## ScIn2AlO6 in R3
r2SCAN results
volume per atom: 11.3 Å³ per atom

## KCdSb in P4/nmm, -1.5% uniaxial strain along [110]
r²SCAN+SOC results
volume per atom: 32.0 Å³ per atom

## Sn3Ge3Si4 in Imm2, +1.5% biaxial strain in the (001) plane
PBE results
volume per atom: 26.2 Å³ per atom

## Ga2AlAs3 in Imm2, +4.5% biaxial strain in the (001) plane
PBEsol results
volume per atom: 24.0 Å³ per atom

## ZrWMo4N6 in P3m1
r2SCAN results
volume per atom: 10.4 Å³ per atom

## Pb2ZrRuO6 in R3m, at 8 GPa
r2SCAN results
volume per atom: 12.8 Å³ per atom

## Pd2PtCo3O6 in C2/m, at 2.5 GPa
PW91 results
volume per atom: 10.4 Å³ per atom

## B2 nickel monoaluminide
EAM (force field) results
volume per atom: 11.4 Å³ per atom
measured: volume 11.96 Å³/atom (diffraction)

## Be (beryllium) in P63/mmc, +1.6% biaxial strain in the (0001) plane
revPBE results
volume per atom: 8.4 Å³ per atom
measured: unstrained Be (P63/mmc): volume 8.11 Å³/atom (diffraction)

## W2O3S3 in Cmmm
PBEsol results
volume per atom: 18.7 Å³ per atom

## B7N4P3 in R3m, +0.75% biaxial strain in the (0001) plane
PET-MAD-S 1.6 (machine-learned potential) results
volume per atom: 8.4 Å³ per atom

## NaHgP in P4/nmm
PBE results
volume per atom: 22.5 Å³ per atom

## W2O3Te3 in Cmm2, at 4 GPa
PET-OMAD-S (machine-learned potential) results
volume per atom: 23.7 Å³ per atom

## Sr3MnSnO6 in R-3c
PBE+U results
volume per atom: 15.0 Å³ per atom

## In6WO12 in R-3, +0.5% uniaxial strain along [1-100]
SevenNet-l3i5+D3(BJ) (machine-learned potential) results
volume per atom: 12.7 Å³ per atom
measured: unstrained In6WO12 (R-3): volume 12.19 Å³/atom (diffraction)

## TaC (tantalum carbide) in F-43m
vdW-DF-C09 results
volume per atom: 13.8 Å³ per atom
measured: TaC (Fm-3m): volume 11.04 Å³/atom (diffraction)

## CaAu2O4 in I41/a
r2SCAN results
volume per atom: 13.1 Å³ per atom
measured: volume 12.86 Å³/atom (diffraction)

## Cr2Ni3Zn in P4/mmm
MACE-MPA-0 (machine-learned potential) results
volume per atom: 11.5 Å³ per atom

## InGaAsSb in Pmm2, -1.2% biaxial strain in the (001) plane
PBE results
volume per atom: 29.5 Å³ per atom

## CdP4 in P41212
PET-OMat-S (machine-learned potential) results
volume per atom: 21.0 Å³ per atom
measured: CdP4 (P21/c): volume 20.67 Å³/atom (diffraction)

## Sc2TaVO8 in I-4
PET-MAD-S 1.6 (machine-learned potential) results
volume per atom: 10.7 Å³ per atom

## ZnS (zinc sulfide) in P63mc, started as P63mc (form 1)
Stillinger-Weber (force field) results
volume per atom: 19.8 Å³ per atom
measured: volume 19.78 Å³/atom (16-layer polytype, diffraction)

## YLuO3 in P63/mmc
PBE results
volume per atom: 14.9 Å³ per atom

## GeSi3O8 in Immm, +0.75% biaxial strain in the (001) plane
PBE results
volume per atom: 8.7 Å³ per atom